Calculated properties

Within PBEsol, K<sub>2</sub>RbScI<sub>6</sub> in R3, rhombohedral (in the K<sub>2</sub>RbYI<sub>6</sub> lattice) is found to have a lowest Γ-point phonon frequency excluding acoustic modes (imaginary reported as negative) of 26.36 1/cm.
Within PBEsol, Ca<sub>3</sub>W<sub>2</sub>O<sub>9</sub> in R-3m, rhombohedral is found to have a cell volume per atom of 11.9 Å³/atom.
Cu in R-3m, rhombohedral was studied in GFN1-xTB (tight binding), where its cell volume per atom equals 14.0 Å³/atom. Measurements on Cu (Fm-3m) find a volume of 11.83 Å³/atom (diffraction).
Within r2SCAN, In<sub>2</sub>Ga<sub>3</sub>P<sub>3</sub>Te<sub>3</sub> in Pmm2, orthorhombic is found to have a cell volume per atom of 26.9 Å³/atom.